Computed values

| Formula | Space group | Functional | Volume [Å^3/atom] | experiment |
|---|---|---|---|---|
| NbP (niobium phosphide) | I41md, tetragonal | PET-MAD-S 1.6 (machine-learned potential) | 16.0 | - |
| InAlO3 | Cm, monoclinic | DFT-LDA | 11.1 | - |
| ZrCoH3 | Cmcm | MACE-MPA-0 (machine-learned potential) | 7.8 | - |
| InGa2Al3P6 | Cm, monoclinic | DFT (PBEsol) | 21.1 | - |
| CSi2 | Imm2, orthorhombic | RPBE | 13.4 | - |
| CuO (cupric oxide) | P42/mmc, tetragonal | SevenNet-l3i5 (machine-learned potential) | 11.1 | CuO (C2/c): volume 10.13 Å³/atom (diffraction) |
| AgTeSe2 | I4/mmm, tetragonal | PET-OMAD-S (machine-learned potential) | 22.7 | - |
| Na4SSe | P4/mmm, tetragonal | DFT (r2SCAN) | 24.3 | - |